CoNiSi$_{4}$ (No. 166), +0.5% uniaxial strain parallel to [1-100] by SevenNet-0 (machine-learned potential) → average volume per atom 13.1 Å³ per atom
Ag$_{2}$I$_{3}$ (No. 167), external pressure of 8 GPa by AM05 → average volume per atom 26.1 Å³ per atom
C14 ZrMn$_{2}$ (No. 194) by MACE-MPA-0 (machine-learned potential) → average volume per atom 14.5 Å³ per atom
1T-PtS2 (P-3m1) by rev-vdW-DF2 → average volume per atom 18.1 Å³ per atom; vs experiment: volume 18.26 Å³/atom (diffraction)
zincblende WN by r2SCAN+SOC → average volume per atom 12.5 Å³ per atom; vs experiment: WN (P-6m2): volume 10.23 Å³/atom (diffraction)
ZrNbN2 (P4/mmm), +0.5% biaxial strain in the (001) plane by MACE-MPA-0 (machine-learned potential) → average volume per atom 11.7 Å³ per atom
dhcp Al (P63/mmc) by CHGNet 0.3.0 (machine-learned potential) → average volume per atom 16.6 Å³ per atom; vs experiment: Al (Fm-3m): volume 16.41 Å³/atom (diffraction)
NbMoS$_{4}$ (No. 51), external pressure of 2 GPa by rVV10 → average volume per atom 18.6 Å³ per atom
Zr4CN3 (Pm-3m), +2.4% biaxial strain in the (001) plane by GGA-PBE → average volume per atom 12.9 Å³ per atom
rock-salt PbTe (Fm-3m), at 1.5 GPa by SevenNet-l3i5 (machine-learned potential) → average volume per atom 34.2 Å³ per atom; vs experiment: PbTe (Fm-3m) at ambient pressure: volume 29.18 Å³/atom (diffraction)
ZnTiO$_{3}$ (No. 74) by GGA-PBEsol → average volume per atom 10.1 Å³ per atom
Ag$_{3}$In (No. 164), -1.2% isotropic strain within the (0001) plane by PET-OMat-S (machine-learned potential) → average volume per atom 19.1 Å³ per atom; vs experiment: unstrained Ag3In (Pm-3m): volume 17.79 Å³/atom (diffraction)
ordered AlSb$_{0.75}$As$_{0.25}$ (No. 215) by GGA-PBEsol → average volume per atom 27.5 Å³ per atom
ordered HfSn$_{0.5}$Ge$_{0.5}$O$_{4}$ (No. 35) by MACE-MPA-0 (machine-learned potential) → average volume per atom 11.9 Å³ per atom
ordered Hf$_{0.5}$Ti$_{0.5}$N (No. 123) by GGA-PBE → average volume per atom 10.8 Å³ per atom
Ba$_{2}$MgCl$_{4}$I$_{2}$ (No. 139), external pressure of 0.5 GPa by GGA-PBE → average volume per atom 38.3 Å³ per atom
cubic PbTiO$_{3}$ (No. 221) by GGA-PBEsol → average volume per atom 12.1 Å³ per atom; vs experiment: PbTiO3 (P4mm): volume 12.63 Å³/atom (diffraction)
Ti5Nb2N7 (C2/m), C2/m order with 38% unlike pairs by GFN1-xTB (tight binding) → average volume per atom 8.6 Å³ per atom
Pb$_{2}$CdSeTe$_{2}$ (No. 107), +1% isotropic strain within the (001) plane by r²SCAN → average volume per atom 31.4 Å³ per atom
HfZrO4 (P-4m2), -1% uniaxial strain along [001] by MACE-MPA-0+D3(BJ) (machine-learned potential) → average volume per atom 11.2 Å³ per atom
BaTiO$_{3}$ (No. 38), +1% isotropic strain within the (100) plane by PET-OMAD-S (machine-learned potential) → average volume per atom 12.9 Å³ per atom; vs experiment: unstrained BaTiO3 (Amm2): volume 12.85 Å³/atom (diffraction)
BaCaMn2O6 (P4/mmm), +0.5% biaxial strain in the (001) plane by PET-OMat-S (machine-learned potential) (remark: not the ground state) → average volume per atom 12.0 Å³ per atom
Si$_{2}$GeP$_{4}$ (No. 11) by r²SCAN → average volume per atom 22.1 Å³ per atom
fcc Ni, +0.75% isotropic strain within the (001) plane by MEAM (force field) → average volume per atom 11.0 Å³ per atom; vs experiment: unstrained Ni (Fm-3m): volume 10.94 Å³/atom (293 K, diffraction)